Task: estimate the r2SCAN result for IrOs11Si12 (P4/mmm, no. 123).
Answer: bulk modulus 316 GPa

Q: What does HSE06 give for Ba4Sr4PbFe4Hf2O16Br6 (P2/m) (remark: or more, without spin-orbit coupling)?
A: The hole mass in HSE06, in the heaviest direction is 50 mₑ.

Task: estimate the r2SCAN result for MoO2Cl2 (R32, no. 155).
Answer: net magnetic moment 0.0 μB/atom

Q: What does Boltzmann equation in the hybrid HSE06 give for Nb2CuO6 (I222, no. 23) (temperature: 300) (remark: without scattering by spins)?
A: The mean lattice thermal conductivity in HSE06 at 300 K is 7.05 W/(m K), the lattice thermal conductivity in its worst direction at 300 K by the Boltzmann equation in HSE06 is 5.22 W/(m K) and the ratio of the best direction's lattice thermal conductivity to the worst's at 300 K by the Boltzmann equation in HSE06 is 1.83.

Task: estimate the r2SCAN result for V2Ta6LaSr7O24 (R3, no. 146).
Answer: net magnetic moment 0.0 μB/atom

Task: estimate the r2SCAN result for Li4MgZr15N20 (Pm).
Answer: density 6.06 g/cm³, energy above competing phases 8 meV/atom, cohesive energy 6.50 eV/atom and states at Fermi level 0.16 per eV per atom

Task: estimate the r2SCAN result for Ge9O3N10 (P21/m, no. 11) (temperature: 300).
Answer: lattice thermal conductivity along c at 300 K by the Boltzmann equation in r2SCAN 8.41 W/(m K)

Q: What does r2SCAN+rVV10 give for the (2-1-13) surface of NaLiSn2Br3Cl3 (R3)?
A: The surface energy is 0.2 J/m2.

Q: What does r2SCAN's bands fitted to HSE06's (with spin-orbit coupling) give for ThSrN2 (R-3m, no. 166) (temperature: 600, bands: hse06, carriers: holes, doping: 19)?
A: The band gap of the bands used, in HSE06 with spin-orbit coupling is 1.55 eV.

Task: estimate the Boltzmann equation in r2SCAN+rVV10 result for wurtzite ZnS (P63mc, no. 186) (temperature: 300).
Answer: mean lattice thermal conductivity in r2SCAN with dispersion forces at 300 K 38.7 W/(m K), lattice thermal conductivity in its worst direction at 300 K by the Boltzmann equation in r2SCAN 38.32 W/(m K), ratio of the best direction's lattice thermal conductivity to the worst's at 300 K by the Boltzmann equation in r2SCAN 1.03, mean width of the phonons, as a share of their frequency, at 300 K by the Boltzmann equation in r2SCAN 1.64 % and share of the lattice thermal conductivity that is tunnelling between modes at 300 K by the Boltzmann equation in r2SCAN 0.18 %
Experiment gives ZnS (F-43m) a thermal conductivity of 27 W/(m K) (300 K).

Q: What does PBEsol give for HgBa2 (I4/mmm, no. 139)?
A: The formation energy is -0.4 eV/atom.

Q: What does r2SCAN+D4 give for Zr2CI2 (P-3m1, no. 164)?
A: The density is 6.40 g/cm³, the energy above competing phases is 10 meV/atom and the states at Fermi level is 0.15 per eV per atom.

Q: What does linear response in r2SCAN give for Al3Ni2Si (R3m, no. 160) (spin-orbit: if heavy)?
A: The electron-phonon coupling λ is 0.37.

Q: What does r2SCAN+rVV10 give for Na2ScIn3Te6 (R-3m)?
A: The volume is 29 Å³/atom.

Q: What does r2SCAN+U+rVV10 give for spinel Co2MgO4 (temperature: 300)?
A: The lattice thermal conductivity along c at 300 K by the Boltzmann equation in r2SCAN+U is 70.02 W/(m K).

Task: estimate the r2SCAN result for YTlTe2 (R-3m, no. 166).
Answer: net magnetic moment 0.0 μB/atom

Q: What does r2SCAN+rVV10 give for the (112) surface of LiGaGeSe4 (I-4)?
A: The surface energy is 0.7 J/m2.

Task: estimate the r2SCANh result for ordered ZnI1.5Br1.5 (C2, no. 5).
Answer: static dielectric constant 7

Q: What does r2SCAN+U give for VBO4 (C2221)?
A: The density is 2.55 g/cm³ and the energy above competing phases is 21 meV/atom.

Task: estimate the r2SCAN+U result for Ta4Cu2O11 (C2, no. 5).
Answer: shear modulus 42 GPa and Young's modulus 118 GPa

Task: estimate the r2SCAN result for TlPd5As (P4/mmm, no. 123).
Answer: resistivity at 300 K of a square wire 8 nm wide in r2SCAN 42.5 μΩ cm

Q: What does r2SCAN give for epsilon-ZnO2H2?
A: The formation energy is -1.3 eV/atom.
As measured, it has a formation enthalpy of -153.5 kcal/mol (I, 298 K, stable form).

Task: estimate the r2SCAN result for Ba2LaAuO6 (Pc, no. 7).
Answer: bulk modulus 71 GPa

Task: estimate the r2SCAN result for the AuHo (101) surface (Cmcm, no. 63).
Answer: surface energy 1.1 J/m2